| compound | symmetry | experiment | method | result |
|---|---|---|---|---|
| TaSe<sub>2</sub> (tantalum diselenide) | P-3 | TaSe2 (P63/mmc): volume 21.67 Å³/atom (diffraction) | r2SCAN+rVV10 | average volume per atom 22.5 Å^3/atom |
| LiTiTa3N5 | Pmm2 | - | DFT (r2SCAN) | bulk modulus B 282 GPa |